compound; symmetry; system; functional; remark; result; measured
Fe2CoPtNi2; P4mm; biaxially strained by -2.4% in the (110) plane; r2SCAN; without LO-TO splitting; highest zone-center phonon frequency 289 cm⁻¹; -
Na3AlAsP; C2/m; -; r2SCAN+D3(BJ)-ATM; -; "highest zone-centre vibration of the computed cell 394.5 cm⁻¹; energy of mixing from Na3AlAs2 and Na3AlP2 in the Ibam structure 1.266 meV/atom"; -
LiNO2; Imm2; -; DD-PBE0; -; calculated smallest direct gap 6.012 eV; -
Pd2Ag2Al; I4/mmm; -; r2SCAN+D3(BJ); -; density of states within about 0.2 eV of the Fermi level 0.245 states/eV per atom; -
Al2NP; Pmc2_1; at 4 GPa; r2SCAN+D3(BJ); -; volume 14.1 Å³ per atom; -
LaZnN; P4_2/mmc; -; MACE-MPA-0 (machine-learned potential); -; bulk modulus 82 GPa; -
Sc2InAlN4; R-3m; biaxially strained by -0.75% in the (0001) plane; r2SCAN; -; "lowest optical phonon at the zone centre (negative if imaginary) 123.2 cm⁻¹; mean lattice thermal conductivity at 300 K 10.72 W/(m K); lattice thermal conductivity across the c axis at 300 K 12.62 W/(m K); lattice thermal conductivity along the c axis at 300 K 6.927 W/(m K); mean lattice thermal conductivity at 300 K with a single isotope of each element 10.73 W/(m K)"; -
delafossite PdCoO2; -; shear strain of +2.4% between the [11-20] and [1-100] directions; r2SCAN; -; resistivity at 300 K 4.9 μΩ cm; unstrained PdCoO2 (R-3m): resistivity = 3.05 μΩ cm (in the basal plane, 295 K, ion-beam-patterned bars)
Sn2PbSiO8; Imm2; -; mBEEF; doubtful: it includes the strain energy of another functional's geometry; formation energy -1.77 eV per atom; -
AgTaO3; Pm-3m; -; r2SCAN+D3(BJ); -; calculated band gap 2.39 eV; -
In4N2AsSb; Pmm2; -; BEEF-vdW; -; density of states within about 0.2 eV of the Fermi level 0.242 states/eV per atom; -
high-pressure orthorhombic iron tetraphosphide; -; -; DD-RSH-CAM; -; calculated band gap 1.67 eV; FeP4 (monoclinic, P21/c): band gap = 0.32 eV (300 K, thermal gap, twice the resistivity activation energy, resistivity vs temperature)
Ir2SbAsSe2; P2_1; uniaxial ε_[001] = -2.25%, ε⊥ = 0; r2SCAN; -; "lowest optical phonon at the zone centre (negative if imaginary) 110.5 cm⁻¹; mean electronic relative permittivity 15.52; long-wavelength refractive index (mean over directions) 3.939"; -
zircon-type bismuth vanadate; -; under uniaxial strain of -0.8% in the [100] direction; MACE-MPA-0 (machine-learned potential); without LO-TO splitting; highest zone-center phonon frequency 871 cm⁻¹; unstrained BiVO4 (I41/amd): highest zone-centre phonon = 858 cm⁻¹ (Raman)
MgCdGe2As4; I-4; -; PBEsol; -; formation energy -0.14 eV per atom; -
Ca2ScSe3; Immm; -; rVV10; -; calculated band gap 0.00 eV; -
Zr2VC3; Immm; -; r2SCAN; -; volume 11.7 Å³ per atom; -
Li2SrSe2; P-3m1; -; PBEsol+D3(BJ); -; mean electron effective mass 0.61 electron masses; -
CsRbLa2O4; P-6m2; -; PBEsol; -; "hole mass (harmonic mean over directions) 1.546 m_e; shear modulus (Hill average) 31.52 GPa; Young's modulus (Hill average) 82.37 GPa; elastic constant C11 153.8 GPa; elastic constant C12 59.00 GPa"; -
HfSe2BrCl; P1; -; vdW-DF-cx; doubtful: it includes the strain energy of another functional's geometry; formation energy -1.30 eV per atom; -
BeCdGe2As4; I-4; under uniaxial strain of +1% in the [001] direction; PBEsol; -; volume 22.2 Å³ per atom; -
Sn6SiC; P3m1; -0.75% biaxial strain in the (0001) plane; r2SCAN; -; strain normal to the (0001) plane 0.377 %; -
CdHg4Se2STe2; Cm; -; SevenNet-l3i5 (machine-learned potential); -; "shear modulus (Hill average) 12.38 GPa; Young's modulus (Hill average) 33.60 GPa; highest zone-centre vibration of the computed cell 218.4 cm⁻¹; energy of mixing from CdHg4Se3Te2 and CdHg4S3Te2 in the Cm structure 1.797 meV/atom; Poisson's ratio (Hill average) 0.357; longitudinal speed of sound in a polycrystal 2.817 km/s"; -
Mg2Cd3Te5; I-4m2; -; PBEsol+U; -; calculated smallest direct gap 1.168 eV; Cd0.6Mg0.4Te (alloy, F-43m): band gap = 2.35 eV (film, 5 K)